| formula | space group | system | theory | remark | result | observed |
|---|---|---|---|---|---|---|
| IrMnTi2 | No. 123 | - | PET-OMat-S (machine-learned potential) | without LO-TO splitting | maximum zone-center phonon frequency (no LO-TO splitting) 379 cm-1 | - |
| Ti | No. 225 | - | spline MEAM (force field) | - | mean atomic volume 17.8 Å3/atom | Ti (P63/mmc): volume 17.64 Å³/atom (diffraction) |
| RuNiGe2 | P21 | +1.5% biaxial strain in the (010) plane | DFT-PBE | - | cell length a 4.827 Å; b lattice parameter 4.757 Å; c 4.884 Å; volumetric mass density 9.032 g/cm3; mean nearest-neighbour distance 2.458 Å; minimum first-shell distance around Ru 2.476 Å | - |
| hexagonal InN | - | +0.75% biaxial strain in the (0001) plane | PBE+D3(BJ) | without LO-TO splitting | maximum zone-center phonon frequency (no LO-TO splitting) 537 cm-1 | InN (F-43m): highest zone-centre phonon 457 cm⁻¹ (film, Raman scattering) |
| CrGaI2S2 | - | sheet | hybrid DFT (HSE06) | - | largest local spin magnetic moment μ_spin 3.022 μB | - |
| Si4Ti2VW | No. 25 | - | DFT-PBE | - | average DOS within approximately ±0.2 eV of the Fermi level 0.510 states/eV per atom | - |
| PtSi4Ti2W | No. 6 | - | DFT (r2SCAN) | - | average DOS within approximately ±0.2 eV of the Fermi level 0.385 states/eV per atom | - |
| antiperovskite Cr3GaN | Pm-3m | -3.6% biaxial strain in the (001) plane, other dimensions held | SevenNet-0 (machine-learned potential) | - | E_strain 57.08 meV/atom; mean in-plane normal stress in the tension-positive convention -25.90 GPa | - |
| Al2Mo | No. 141 | at 4 GPa | SevenNet-l3i5 (machine-learned potential) | - | mean atomic volume 14.9 Å3/atom | - |
| Al4N3P | No. 38 | - | DFT (r2SCAN) | - | mean atomic volume 12.6 Å3/atom | - |
| BaSrHfZrO6 | P4/nmm | - | DFT-PBEsol | - | cell length a 5.860 Å; c 8.286 Å; volumetric mass density 6.895 g/cm3; mean nearest-neighbour distance 2.228 Å; minimum first-shell distance around Zr 2.052 Å; longest Zr–neighbour distance in the first coordination sphere 2.111 Å | - |
| ordered Cd0.25Zn0.75O | No. 8 | +1% uniaxial strain along [100] | PBE+D3(BJ) | - | me* 0.10 m0 | - |
| GaInSeTe | No. 69 | - | DFT-PBEsol | - | cell length a 6.514 Å; b lattice parameter 11.33 Å; c 11.60 Å; volumetric mass density 6.065 g/cm3; mean nearest-neighbour distance 2.700 Å; minimum first-shell distance around Ga 2.449 Å | - |
| CuO | No. 186 | - | DFT (r2SCAN) | - | average DOS within approximately ±0.2 eV of the Fermi level 1.103 states/eV per atom; ⟨vF⟩ 2.418 10⁵ m/s | - |
| Al3La2O9Y | No. 65 | - | SevenNet-0 (machine-learned potential) | - | formation energy from the elements -3.30 eV atom⁻¹ | - |
| Ge2NbSi2Ti3 | No. 47 | - | PET-OMat-S (machine-learned potential) | - | Hill shear modulus 41.11 GPa; Young's modulus (Voigt–Reuss–Hill average) 111.3 GPa; Hill-averaged Poisson ratio 0.354; polycrystalline longitudinal sound velocity 5.624 km/s; polycrystalline shear wave velocity 2.674 km/s; elastic-constant Debye temperature TD 356.8 K | - |
| NbTaV2Si4 | Pmmm | - | DFT-PBE | - | average DOS within approximately ±0.2 eV of the Fermi level 0.587 states/eV per atom | - |
| AsCd2O7V | No. 8 | - | DFT (LDA) | - | cell length a 6.856 Å; b lattice parameter 8.934 Å; c 4.934 Å; volumetric mass density 5.200 g/cm3; mean nearest-neighbour distance 1.791 Å | - |
| ordered Sn0.5Si0.5Sb | No. 123 | - | MACE-MPA-0 (machine-learned potential) | - | compression modulus 58 GPa | - |
| ordered Mg0.4Zn0.6O | No. 160 | +1.6% biaxial strain in the (0001) plane | DFT-PBEsol | - | mean atomic volume 12.1 Å3/atom | - |
| NiPt | No. 156 | spins ferromagnetic | DFT-PBEsol | - | magnetic moment per atom 0.48 μB per atom | NiPt (disordered, Fm-3m): saturation moment per atom 0.25 μB (disordered, vibrating sample magnetometer) |
| Br2HfMnO2 | No. 25 | +3.6% uniaxial strain along [010], other dimensions held | rev-vdW-DF2 | doubtful | me* 3.45 m0 | - |
| MnP2S6V | No. 5 | - | rVV10 | - | calculated bandgap 0.90 eV | - |
| ordered Cd0.5Zn0.5Cl2 | - | sheet | DFT-PBEsol | - | mean nearest-neighbour distance 2.484 Å; thickness excluding van der Waals radii 2.838 Å; cell length a 3.648 Å; b lattice parameter 6.381 Å; average nearest-neighbor distance at the 6-coordinate Cd site 2.605 Å | - |